{"formula": "cubanite (Fe2CuS3)", "sg": "Pnma, No. 62", "experiment": "a = 6.22, b = 11.1, c = 6.46 Å (diffraction, on the paper's own axes)", "xc": "LAK", "cell length a [Å]": 6.352, "cell length b [Å]": 11.301, "c-axis length [Å]": 6.573}
{"formula": "Re2O7", "sg": "P2_12_12_1, No. 19", "experiment": "a = 5.448, b = 12.508, c = 15.196 Å (diffraction, on the paper's own axes)", "xc": "revPBE", "remark": "it relaxed far from the starting structure", "cell length a [Å]": 5.826, "cell length b [Å]": 13.781, "c-axis length [Å]": 18.724}
{"formula": "stibnite Sb2S3", "sg": "Pnma", "experiment": "a = 11.314, b = 3.837, c = 11.234 Å (293 K, diffraction, on the paper's own axes)", "xc": "LAK", "cell length a [Å]": 11.987, "cell length b [Å]": 3.892, "c-axis length [Å]": 11.942}
{"formula": "HfCs2F6", "sg": "P-3m1, No. 164", "experiment": "a = 6.39, c = 5 Å (diffraction)", "xc": "MS2", "cell length a [Å]": 6.386, "c-axis length [Å]": 5.041}
{"formula": "defect chalcopyrite In2HgSe4", "experiment": "a = 5.764, c = 11.8 Å", "xc": "optB86b-vdW", "cell length a [Å]": 5.891, "c-axis length [Å]": 11.638}
{"formula": "Ni2TiAl", "sg": "Fm-3m", "experiment": "a = 5.85 Å (L2_1 (Heusler))", "xc": "DFT-PBEsol", "cell length a [Å]": 5.830}
{"formula": "roaldite (Fe4N)", "experiment": "a = 3.795 Å", "xc": "DFT-PBE", "cell length a [Å]": 3.788}
{"formula": "rock-salt CaSe", "sg": "Fm-3m", "experiment": "a = 5.91 Å (rocksalt)", "xc": "AM05", "cell length a [Å]": 5.889}
{"formula": "AlI3", "sg": "P2_1/c, No. 14", "xc": "DFT-PBEsol", "cell length a [Å]": 9.634, "cell length b [Å]": 6.141, "c-axis length [Å]": 11.895, "interaxial angle β [deg]": 107.84}
{"formula": "alpha-BeH2", "sg": "Ibam, No. 72", "experiment": "a = 4.16, b = 9.082, c = 7.707 Å (diffraction, on the paper's own axes)", "xc": "LAK", "cell length a [Å]": 4.169, "cell length b [Å]": 9.094, "c-axis length [Å]": 7.684}
{"formula": "tetragonal BiOCl", "sg": "P4/nmm", "experiment": "a = 3.885, c = 7.349 Å (293 K, diffraction)", "xc": "RPBE", "remark": "it relaxed far from the starting structure", "cell length a [Å]": 3.936, "c-axis length [Å]": 9.530}
{"formula": "trigonal SbI3", "experiment": "a = 7.47 Å (hR8)", "xc": "HSEsol", "cell length a [Å]": 7.436, "c-axis length [Å]": 20.888}